* CuBi5S8 (C2): HSE06 calculated direct band gap 0.83 eV, calculated E_gap with SO coupling 0.32 eV
* antipovite (Cu5O10P2): r²SCAN+U+rVV10 calculated direct band gap 1.96 eV
* Fe3CrV4O16 (C2): r²SCAN+U calculated direct band gap 2.12 eV
* Ba6GeO8 (Fm-3m): HSE06 calculated direct band gap 2.14 eV
* zinc-blende magnesium selenide: HSE06 calculated direct band gap 3.67 eV, calculated E_gap with SO coupling 3.53 eV [experiment: band gap 4.0 eV (zincblende), band gap 4.05 eV (zinc blende, 300 K)]
* LuGaB2O6 (R-3): HSE06 calculated direct band gap 7.03 eV, density 6.07 g/cc, decomposition energy ΔEd (compound minus competing phases) 7 meV per atom
* BiSbTeSe2 (R3m): HSE06 calculated direct band gap 0.59 eV [experiment: BiSbTeSe2 (alloy, R-3m): band gap 0.16 eV (300 K, onset of infrared transmittance)]
* Ag2MgTe2 (P-3m1): HSE06 calculated direct band gap 1.45 eV
* wurtzite lithium chloride: HSE06 calculated direct band gap 7.35 eV [experiment: LiCl (rock salt, Fm-3m): band gap 9.4 eV (mostly low-temperature values)]
* calcium metaniobate (Pmma): HSE06 calculated direct band gap 4.14 eV, calculated E_gap with SO coupling 3.70 eV, density 4.05 g/cc, decomposition energy ΔEd (compound minus competing phases) 62 meV per atom [experiment: CaNb2O6 (Pbcn): density 4.72 g/cm³]
* BiScO4 (I41md): HSE06 calculated direct band gap 1.40 eV, calculated E_gap with SO coupling 1.44 eV
* gadolinium metaborate (C2/c): HSE06 calculated direct band gap 7.53 eV, calculated E_gap with SO coupling 7.11 eV